Calculated properties

Crystal	Space group	Method	Remark	Highest phonon wavenumber at q = 0 (without LO–TO splitting) [cm^-1]	experiment
strontium vanadate chlorapatite (V3Sr5O12Cl)	-	r2SCAN	without LO-TO splitting	912	-
KCdZn2B2O6F	P-31c	r2SCAN	without LO-TO splitting	1244	-
copper zinc fluoride CuZnF5	P21/c	r2SCAN	without LO-TO splitting	605	-
cinnabar (HgS)	P3221	r2SCAN+rVV10	without LO-TO splitting	339	highest zone-centre phonon 347.6 cm⁻¹ (cinnabar, powder, Raman spectroscopy)